First-principles data

WC predicts that the (101) facet of tetragonal La4PdZn in P4/mcc (9.3-Å-thick slab) (remark: doubtful: it includes the strain energy of another functional's geometry) has a γ_surf of 1.05 J m-2.
PBEsol predicts that W substituting for Sb in triclinic As3Sb2TeY6 in P-1 (sublattice concentration 1/6) has an electronic DOS in a window of about ±0.4 eV centered on the Fermi energy of 0.334 states/eV per atom.
PBEsol predicts that the (10-10) facet of rhombohedral AlMg2Pd4Y in R-3m (3.9-Å-thick slab) has a calculated electronic band gap of 0.00 eV.
HSE06 predicts that Zr2PtNi in Pmn21 has an electronic DOS in a window of about ±0.4 eV centered on the Fermi energy of 0.575 states/eV per atom.
r²SCAN predicts that the (110) facet of tetragonal AlRu3Ta4 in P4/mmm (8.5-Å-thick slab) has an electron work function of 4.46 eV.
HSEsol predicts that the (10-10) facet of hexagonal BiCY3 in P63/mmc (5.8-Å-thick slab) has an electron work function of 3.56 eV.
PBEsol gives the (11-20) facet of rhombohedral AlAs4B3 in R3m (7.0-Å-thick slab) an E_vac − E_CBM of 4.64 eV.
When F3KMn (Pnma) is measured, the ordered moment is 4.8 μB (for Mn, 10 K, neutron powder diffraction). HSE06 gives orthorhombic perovskite F3KMn in Pnma (remark: not the ground state) a highest spin magnetic moment among all atomic sites of 4.471 μB.
r2SCAN+rVV10 gives Sb substituting for Si in orthorhombic O3SiSr in Pna21 (sublattice concentration 1/8) a cell spin magnetic moment of 1 μB and a highest spin magnetic moment among all atomic sites of 0.283 μB.
r²SCAN predicts that Zr substituting for Ti in Ti2Si3 in P63/mmc (1 in 16) has an electronic DOS in a window of about ±0.4 eV centered on the Fermi energy of 0.484 states/eV per atom.
Measurements on LaLuO3 (perovskite, Pnma) find an optical gap of 5.6 eV. PBE0-1/3 gives rhombohedral LaLuO3 in R-3 a calculated maximum gap around the Fermi energy of 6.919 eV and a calculated ε(lowest unoccupied) − ε(highest occupied) of 6.919 eV.
As measured, Na2Fe2OSe2 (I4/mmm) has a Debye temperature of 277 K (polycrystal, calorimetric, T^3 term of low-temperature heat capacity). r²SCAN predicts that Na2Fe2OSe2 in I4/mmm has a transverse sound velocity vt of the polycrystalline aggregate of 2.576 km/s and a Debye characteristic temperature from elastic data of 329.8 K.